{"formula": "Te2GeO6", "sg": "P21/c", "xc": "PBEsol", "lattice constant a [Å]": 5.246, "lattice constant b [Å]": 6.888, "lattice constant c [Å]": 8.932, "density [g/cm³]": 5.288, "mean distance to the nearest neighbour [Å]": 1.895, "β of the conventional cell [°]": 124.4}
{"formula": "CeHfN2", "case": "thin film exposing the (110) face, ≈7-Å-thick layer, film plane {100} in the underlying cubic frame", "xc": "PBEsol", "lattice constant a [Å]": 4.738, "lattice constant b [Å]": 4.755, "mean distance to the nearest neighbour [Å]": 2.274, "height between the outermost atoms [Å]": 4.991}
{"formula": "AgNO2", "sg": "Imm2", "case": "Hg substituting for Ag, 1 in 8", "xc": "r²SCAN+D3(BJ)", "lattice constant a [Å]": 3.165, "lattice constant c [Å]": 5.194, "mean distance from the doped site to its 3 nearest neighbours [Å]": 2.512, "change in volume per atom [%]": 1.667}
{"formula": "orthorhombic WMoS4", "sg": "Pmma", "xc": "rev-vdW-DF2", "lattice constant a [Å]": 12.36, "lattice constant b [Å]": 3.169, "lattice constant c [Å]": 5.490, "density [g/cm³]": 6.302, "mean distance to the nearest neighbour [Å]": 2.411, "mean spacing of the layers [Å]": 6.179}
{"formula": "ZrGe", "sg": "Pnma", "xc": "PBEsol", "lattice constant a [Å]": 7.016, "lattice constant b [Å]": 3.893, "lattice constant c [Å]": 5.363, "density [g/cm³]": 7.430, "mean distance to the nearest neighbour [Å]": 2.678, "shortest distance between two atoms [Å]": 2.632}
{"formula": "orthorhombic Ti4NbN5", "sg": "Immm", "case": "substitutional O on the N site (site 3 of 3), 20% O substitution", "xc": "PBE", "lattice constant a [Å]": 3.034, "lattice constant b [Å]": 4.287, "lattice constant c [Å]": 15.27, "mean distance from the doped site to its 6 nearest neighbours [Å]": 2.199, "change in volume per atom [%]": 0.843}
{"formula": "rhombohedral ScIn2GaO6", "sg": "R3", "xc": "PBE", "lattice constant a [Å]": 5.391, "lattice constant c [Å]": 14.37}
{"formula": "θ-aluminium oxide", "experimental value": "a = 11.854, b = 2.904, c = 5.622 Å (neutron powder diffraction, on the paper's own axes), density = 3600 kg/m³, or 3.6 g/cm³ (θ, approximate value)", "xc": "PBEsol", "lattice constant a [Å]": 11.83, "lattice constant b [Å]": 2.923, "lattice constant c [Å]": 5.641, "density [g/cm³]": 3.580, "mean distance to the nearest neighbour [Å]": 1.794, "β of the conventional cell [°]": 104.1}
{"formula": "tetradymite-type Bi2Se2Te", "experimental value": "a = 4.218, c = 29.24 Å (tetradymite type), density = 7.94 g/cm³ (tetradymite structure, from X-ray cell)", "xc": "PBE+D3(BJ)", "lattice constant a [Å]": 4.234, "lattice constant c [Å]": 28.92, "density [g/cm³]": 7.807, "mean distance to the nearest neighbour [Å]": 2.949, "mean spacing of the layers [Å]": 9.639}
{"formula": "monoclinic Ga3Te2Se", "sg": "C2/m", "xc": "PBE+D3(BJ)", "lattice constant a [Å]": 17.09, "lattice constant b [Å]": 4.006, "lattice constant c [Å]": 10.14, "density [g/cm³]": 5.344, "mean distance to the nearest neighbour [Å]": 2.526, "β of the conventional cell [°]": 103.4}
{"formula": "trigonal WMo3Se2Te6", "sg": "P3m1", "xc": "rev-vdW-DF2", "lattice constant a [Å]": 3.475, "lattice constant c [Å]": 27.66}
{"formula": "cubic Ti6Ir7Al16", "sg": "Fm-3m", "case": "substitutional Ge on the Al site (9-fold site), 1 of 16 replaced", "xc": "PBE", "lattice constant a [Å]": 12.15, "mean distance from the doped site to its 9 nearest neighbours [Å]": 2.660, "change in volume per atom [%]": 0.035}